Q: What does harmonic phonons in HSE06 (as a correction to r²SCAN's) give for Be2SiO4 in I-42d, No. 122?
A: The wavenumber of the lowest-lying q = 0 optical phonon at the HSE06 level (negative for an unstable mode) is 303 cm^-1, the HSE06 highest zone-center phonon frequency without the non-analytical correction is 957 cm^-1, the minimum phonon frequency over cell-doubling q-points from HSE06 (negative values denote imaginary frequencies) is 176 cm^-1, the largest imaginary phonon frequency (HSE06, given as negative, 0 if none) is 0 cm^-1, the phonon ω_max (HSE06) is 1107 cm^-1 and the average phonon frequency (HSE06) is 595 cm^-1.

Q: What does harmonic phonons in HSE06 (as a correction to r²SCAN's, with PBEsol's Born charges) give for Li11O6 in P6_3/mmc, No. 194 (element: O)?
A: The wavenumber of the lowest-lying q = 0 optical phonon at the HSE06 level (negative for an unstable mode) is 16 cm^-1, the HSE06 highest zone-center phonon frequency without the non-analytical correction is 727 cm^-1, the minimum phonon frequency over cell-doubling q-points from HSE06 (negative values denote imaginary frequencies) is 12 cm^-1, the largest imaginary phonon frequency (HSE06, given as negative, 0 if none) is 0 cm^-1, the HSE06 maximum phonon frequency ω_max is 740 cm^-1 and the average phonon frequency (HSE06) is 426 cm^-1.

In experiments on GeO2 (rutile, P42/mnm), the highest zone-centre phonon is 870 cm⁻¹ (single crystal, B2g, Raman).
Q: What does harmonic phonons in HSE06 (as a correction to r²SCAN's) give for pyrite-type GeO2 (element: Ge)?
A: The wavenumber of the lowest-lying q = 0 optical phonon at the HSE06 level (negative for an unstable mode) is 194 cm^-1, the HSE06 highest zone-center phonon frequency without the non-analytical correction is 732 cm^-1, the minimum phonon frequency over cell-doubling q-points from HSE06 (negative values denote imaginary frequencies) is 148 cm^-1, the largest imaginary phonon frequency (HSE06, given as negative, 0 if none) is 0 cm^-1, the HSE06 maximum phonon frequency ω_max is 775 cm^-1 and the average phonon frequency (HSE06) is 454 cm^-1.

Task: estimate the harmonic phonons in HSE06 (as a correction to r²SCAN's) result for PaNbO5 in Pnma, No. 62 (element: O).
Answer: wavenumber of the lowest-lying q = 0 optical phonon at the HSE06 level (negative for an unstable mode) 49 cm^-1, HSE06 highest zone-center phonon frequency without the non-analytical correction 918 cm^-1, minimum phonon frequency over cell-doubling q-points from HSE06 (negative values denote imaginary frequencies) 41 cm^-1, largest imaginary phonon frequency (HSE06, given as negative, 0 if none) 0 cm^-1, HSE06 maximum phonon frequency ω_max 919 cm^-1 and average phonon frequency (HSE06) 331 cm^-1

In experiments on Cu2O (Pn-3m), the highest zone-centre phonon is 605 cm⁻¹ (cuprite, single crystal, infrared reflectance with Kramers-Kronig transformation).
Q: What does harmonic phonons in HSE06 (as a correction to r²SCAN's) give for cuprite Cu2O (element: Cu)?
A: The wavenumber of the lowest-lying q = 0 optical phonon at the HSE06 level (negative for an unstable mode) is 91 cm^-1, the HSE06 highest zone-center phonon frequency without the non-analytical correction is 626 cm^-1, the minimum phonon frequency over cell-doubling q-points from HSE06 (negative values denote imaginary frequencies) is 49 cm^-1, the largest imaginary phonon frequency (HSE06, given as negative, 0 if none) is 0 cm^-1, the HSE06 maximum phonon frequency ω_max is 651 cm^-1 and the average phonon frequency (HSE06) is 271 cm^-1.